1. NbTaAs2P2 (P-1): PET-MAD-S 1.6 (machine-learned potential) volume 17.1 Å³ per atom
2. AlIn3As4 (P3m1), -0.75% biaxial strain in the (0001) plane: PET-OMAD-S (machine-learned potential) volume 26.6 Å³ per atom
3. Zr2N (P42/mnm): PET-OMat-S (machine-learned potential) volume 16.2 Å³ per atom
4. Lu2Si2O7 (C2/m), at 4 GPa: r2SCAN+rVV10 volume 12.1 Å³ per atom [expt.: Lu2Si2O7 (C2/m) at ambient pressure: volume 12.51 Å³/atom (293 K, diffraction)]
5. Pd2LaEuSb2 (P-3m1): PET-OMat-S (machine-learned potential) volume 25.6 Å³ per atom
6. wurtzite MgS (P63mc): PET-OMat-S (machine-learned potential) volume 23.1 Å³ per atom [expt.: MgS (Fm-3m): volume 17.61 Å³/atom (diffraction)]
7. WSi2C3 (Imm2), +1.5% uniaxial strain along [001]: DFT (r2SCAN) volume 11.3 Å³ per atom
8. CdSiN2 (I-42d): ωB97X volume 11.8 Å³ per atom